First-principles data

| crystal | symmetry | system | experiment | method | remark | result |
|---|---|---|---|---|---|---|
| Sb4 Si3 | P31c | - | - | PET-OMat-S (machine-learned potential) | without LO-TO splitting | top optical phonon 331 cm-1 |
| ZnSnO2 | P4mm | at 4 GPa | - | rev-vdW-DF2 | - | volume 15.0 Å³/atom |
| Ag1 In1 Se2 | I4/mcm | - | Ag1 In1 Se2 (I-42d): volume 27.00 Å³/atom (diffraction) | PBE | - | volume 24.4 Å³/atom |
| Ga3 In1 Te4 | P3m1 | - | - | PBE+D3(BJ) | doubtful: the gap is so narrow that the bands may be inverted | mean electron mass 0.29 m_e |
| Ge1 Mo1 Si3 W1 | Cm | - | - | PET-OMat-S (machine-learned potential) | - | volume 14.0 Å³/atom |
| Mg1 Se2 Zn1 | P3m1 | -0.8% isotropic strain within the (0001) plane | - | PET-MAD-S 1.6 (machine-learned potential) | without LO-TO splitting | top optical phonon 299 cm-1 |
| Fe1 Ru2 V1 | Fm-3m | - | - | PET-OMat-S (machine-learned potential) | - | energy of formation -0.09 eV/atom |
| C2 Sn1 Ti1 | R-3m | - | - | PBE | doubtful: it includes the strain energy of another functional's geometry | energy of formation 0.45 eV/atom |
| Nb3Mo3Al2 | Pmm2 | - | - | r2SCAN | - | volume 16.2 Å³/atom |
| Hf2 Pb1 Se6 Sr1 | Amm2 | - | - | PBEsol | - | energy of formation -1.21 eV/atom |
| B1 AlAs | - | - | AlAs (zinc blende, F-43m): highest zone-centre phonon 363 cm⁻¹ (Raman) | PBE | without LO-TO splitting | top optical phonon 175 cm-1 |
| NiAsSe | Immm | - | - | PBEsol | - | energy of formation -0.11 eV/atom |
| Ni2 Sb2 Sr1 Zr1 | R3m | - | - | MS2 | doubtful: it includes the strain energy of another functional's geometry | energy of formation -0.68 eV/atom |
| Cu1 F8 Na4 Pd1 | P-1 | -1.6% isotropic strain within the (100) plane | - | PBEsol | - | largest spin moment on one atom 0.694 μB; energy relative to the unstrained cell 1.302 meV/atom; mean in-plane stress, positive in tension -1.009 GPa |
| LuScO2I2 | P4mm | - | - | SevenNet-l3i5+D3(BJ) (machine-learned potential) | - | lowest optical phonon at the zone centre (negative if imaginary) 18.26 cm⁻¹ |
| rocksalt TaC | - | +2.25% isotropic strain within the (110) plane | - | PBEsol | - | density of states within about 0.2 eV of the Fermi level 0.320 states/eV per atom; mean Fermi velocity 9.283 10⁵ m/s; mean in-plane stress, positive in tension 14.15 GPa |